hexagonal close-packed Ti, -1.2% (0001) biaxial strain by PET-OMAD-S (machine-learned potential) → lowest optical phonon at the zone centre (negative if imaginary) 126.0 cm⁻¹
rhombohedral C (R-3m), -1.5% (0001) biaxial strain by optB88-vdW → energy relative to the unstrained cell 15.57 meV/atom, mean in-plane stress, positive in tension -19.16 GPa
zinc-blende BP, P = 4 GPa by GFN1-xTB (tight binding) → hole mass (harmonic mean over directions) 0.240 m_e
tetragonal Ag2Si2Sr (I4/mmm) by PBEsol → elastic constant C33 152.7 GPa, elastic constant C44 57.24 GPa, Poisson's ratio (Hill average) 0.256, longitudinal speed of sound in a polycrystal 4.946 km/s, transverse speed of sound in a polycrystal 2.831 km/s, elastic Debye temperature 347.5 K
rhombohedral LaAlO3 (R-3c), +1% biaxial strain in the (0001) plane, other dimensions held by PBE+D3(BJ) → energy relative to the unstrained cell 3.100 meV/atom, mean in-plane stress, positive in tension 4.448 GPa
NaCl-type HNa, P = 6 GPa by PBE (remark: without LO-TO splitting) → highest zone-center phonon 684 cm-1 [expt.: HNa (Fm-3m) at ambient pressure: highest zone-centre phonon 500.3 cm⁻¹ (powder, zone-centre TO phonon)]
trigonal AuPdSbSn (P3m1) by PET-OMAD-S (machine-learned potential) → shear modulus (Hill average) 26.87 GPa, Young's modulus (Hill average) 73.90 GPa, elastic constant C11 123.7 GPa, elastic constant C12 85.42 GPa, elastic constant C13 76.25 GPa, elastic constant C33 170.0 GPa
beta-O7Si2Y2 by PBEsol → lattice constant a 6.854 Å, lattice constant b 8.966 Å, lattice constant c 4.740 Å, density 4.030 g/cm³, mean distance to the nearest neighbour 1.746 Å, β of the conventional cell 101.8 ° [expt.: a = 6.873, b = 8.97, c = 4.718 Å (298 K, on the paper's own axes), density 4.05 g/cm³ (keiviite, monoclinic, thortveitite group)]